Computed values

According to LDA, tetragonal silver monoiodide in P4/nmm (remark: doubtful: it includes the strain energy of another functional's geometry) has an energy per atom referenced to the P63mc structure of 5.61 meV/atom.
At the PBE+D3(BJ) level, MoSTe in R3m (+1.2% biaxial strain in the (0001) plane) shows an out-of-plane strain ε_⊥ for the (0001) orientation of -0.711 %.
According to PBEsol, SiC3 in Imm2 has a ρ of 3.306 g/cm^3, a mean nearest-neighbour distance of 1.624 Å, a cell length a of 2.778 Å, a unit-cell parameter b of 9.424 Å, a c lattice constant of 4.920 Å and a mean bond length between the Si site and its 4 nearest neighbours of 1.872 Å.
At the PBEsol level, PbSnO3 (lead metastannate) in P4mm (remark: doubtful) shows a calculated lowest direct band-gap energy E_dir of 2.161 eV. When PbSnO3 (Fd-3m) is measured, the band gap is 2.8 eV (powder, UV-vis diffuse reflectance).
At the GW (G0W0@PBE) level, Ti2N2O in Cmc21 (-1.5% strain applied along the [100] axis) shows a calculated lowest direct band-gap energy E_dir of 3.484 eV.
According to PBEsol, MnFe4 in I4/mmm (remark: doubtful) has a density of states N(E) averaged over approximately E_F ± 0.2 eV of 0.963 states/eV per atom, a spin polarization near E_F of 8.48 % and a highest spin magnetic moment among all atomic sites of 2.363 Bohr magnetons.
According to PBEsol, MgHg2Zn2S5 in Imm2 has a hole effective mass (harmonic mean over directions) of 0.317 m_e.
According to PET-OMAD-S+D3(BJ) (machine-learned potential), BeBr2 in Ibam has a lowest zone-center optical phonon frequency (negative if imaginary) of 55.41 1/cm.
At the r2SCAN+rVV10 level, ReMoTe4 in P-6m2 (remark: doubtful: it includes the strain energy of another functional's geometry) shows an E_form of -0.05 eV/atom.
At the PBE level, tetragonal iron disilicide shows an average volume per atom of 12.6 Å3/atom. In the lab, FeSi2 (P4/mmm) shows a volume of 12.47 Å³/atom (diffraction).
According to MACE-MPA-0 (machine-learned potential), Na3In3P2 in Pmmm (remark: without LO-TO splitting) has an ω_max(Γ) of 347 1/cm.
At the PBE level, IrCuAl2 in P4/mmm (-3% equibiaxial strain in (100)) shows a c lattice constant of 5.851 Å, a ρ of 9.562 g/cm^3, a mean nearest-neighbour distance of 2.595 Å, a shortest Ir nearest-neighbour distance of 2.605 Å, a longest Ir–X distance (X = first-shell neighbor) of 2.605 Å and an out-of-plane strain ε_⊥ for the (100) orientation of 5.546 %.
At the PBE+D3 level, MgCdZn2O4 in Imm2 (remark: doubtful: the gap is so narrow that the bands may be inverted) shows a hole effective mass (harmonic mean over directions) of 0.972 m_e.
According to PBE, Ga2AlN3 in Cm (-0.75% equibiaxial strain in (001)) has a cell length a of 11.64 Å, a unit-cell parameter b of 3.164 Å, a c lattice constant of 7.600 Å, a ρ of 5.119 g/cm^3, a mean nearest-neighbour distance of 1.923 Å and a shortest Al nearest-neighbour distance of 1.896 Å.
At the HSE06@PBE level, Cd3SeTe2 in Imm2 (+0.75% biaxial strain in the (001) plane) shows a calculated lowest direct band-gap energy E_dir of 1.281 eV.
According to revPBE, Mo3C2P in R32 has a calculated band gap E_g of 0.00 eV.
At the r2SCAN level, LiAuSn2 in P-3m1 shows a calculated band gap E_g of 0.00 eV.
According to PBEsol, Na3BiO4 in Cmmm (-0.8% equibiaxial strain in (001)) has a lowest zone-center optical phonon frequency (negative if imaginary) of 48.15 1/cm.
At the vdW-DF-cx level, 1T-platinum(IV) selenide in P-3m1 (external pressure of 1 GPa) shows a lowest zone-center optical phonon frequency (negative if imaginary) of 170.5 1/cm.
According to HSE06, CdMnSSe in P3m1 (ferromagnetic configuration) has a highest spin magnetic moment among all atomic sites of 4.336 Bohr magnetons.
At the GFN1-xTB (tight binding) level, Mo4S7Se in Pm (+2.25% uniaxial strain along [010]) (remark: doubtful: it relaxed to a cell whose proportions differ from the given one's by over 8%) shows an average volume per atom of 18.5 Å3/atom.
At the GLLB-SC level, ordered ZnS0.5Te0.5 in R3m (-0.8% equibiaxial strain in (0001)) shows a hole effective mass (harmonic mean over directions) of 0.253 m_e.
According to PBEsol, layered hexagonal AlN in P63/mmc (-2.4% uniaxial strain along [0001]) has a calculated band gap E_g of 3.36 eV. As measured, unstrained AlN (P63mc) has a band gap of 6.3 eV (direct).
According to PBE, KNaGeF6 in F-43m (-1.5% equibiaxial strain in (001)) has a ρ of 2.958 g/cm^3, a mean nearest-neighbour distance of 1.998 Å, a shortest Na nearest-neighbour distance of 2.253 Å, a longest Na–X distance (X = first-shell neighbor) of 2.349 Å and an out-of-plane strain ε_⊥ for the (001) orientation of 0.969 %.